Simulation summary

According to r2SCAN meta-GGA, InAu3O2 in Cmme, #67 has a density of 10.77 g/cm³, a mean distance to the nearest neighbour of 2.080 Å, a lattice constant a of 6.162 Å, a lattice constant b of 7.550 Å, a lattice constant c of 9.778 Å and a mean distance from the Au site to its 2 nearest neighbours of 2.049 Å. At the rev-vdW-DF2 level, 2H-MoTe2 in P63/mmc, #194 (at 1.5 GPa) shows a mean electron mass of 0.46 electron masses. According to optB88-vdW, Pb3HfTi2O9 in Cmmm, #65 (remark: doubtful: it includes the strain energy of another functional's geometry) has an energy of formation of -2.69 eV per atom. According to DFT (PBEsol), a sheet of GeSe has a lattice constant a of 3.944 Å, a lattice constant b of 4.044 Å, a mean distance to the nearest neighbour of 2.504 Å, a height between the outermost atoms of 2.651 Å, a shortest distance from Se to its first shell of neighbours of 2.504 Å and a longest distance from Se to its first shell of neighbours of 2.994 Å. According to SCAN, cubic Sr2NiWO6 in Fm-3m has a largest spin moment on one atom of 1.687 μB. In the lab, Sr2NiWO6 (I4/m) shows an ordered moment of 1.9 μB (for Ni, give or take 0.2, at 1.5 K, by neutron diffraction, on a powder). According to HSE06 hybrid DFT, YSc4InN6 in Cm, #8 (+3.6% shear strain between [010] and [001]) has a theoretical band gap of 1.63 eV. According to PET-OMat-S (machine-learned potential), ordered Ga0.5Al0.5Sb0.75As0.25 in Fmm2, #42 has a shear modulus (Hill average) of 30.74 GPa, a Young's modulus (Hill average) of 76.48 GPa, a Poisson's ratio (Hill average) of 0.244, a Vickers hardness (empirical estimate) of 4.641 GPa, a longitudinal speed of sound in a polycrystal of 4.431 km/s and a transverse speed of sound in a polycrystal of 2.578 km/s. At the DFT (PBE) level, B2 CsCl shows a density of 3.757 g/cm³, a mean distance to the nearest neighbour of 3.643 Å, a lattice constant a of 4.206 Å and a mean distance from the Cl site to its 8 nearest neighbours of 3.643 Å. Experimentally, CsCl (Pm-3m) has a density of 3.99 g/cm³ (cubic) and a = 4.12 Å (cubic CsCl type, quoted experimental value). At the DFT (PBE) level, Hf2Nb2TiC5 in I4mm, #107 shows a density of states within about 0.2 eV of the Fermi level of 0.276 states/eV per atom. According to DFT (PBEsol), TiNiGe in Pnma, #62 (-1.2% biaxial strain in the (010) plane) has a lattice constant a of 6.105 Å, a lattice constant b of 3.755 Å, a lattice constant c of 6.990 Å, a density of 7.428 g/cm³, a mean distance to the nearest neighbour of 2.421 Å and a shortest distance from Ni to its first shell of neighbours of 2.339 Å. Experimentally, TiNiGe (Pnma) has a = 6.244, b = 3.747, c = 7.147 Å (powder, experimental cell quoted from ICSD 53862, on the paper's own axes). Experimentally, unstrained TiNiGe (NiTiSi type, Pnma) has a density of 7.11 g/cm³ (293 K, X-ray density, X-ray diffraction). According to DFT (PBEsol), Sn2CSi5 in Cmm2, #35 (-3% uniaxial strain along [100]) (remark: doubtful) has an energy relative to the unstrained cell of 4.695 meV/atom. At the DFT (PBEsol) level, ZrTa2Si3 in P-3m1, #164 shows a theoretical band gap of 0.00 eV.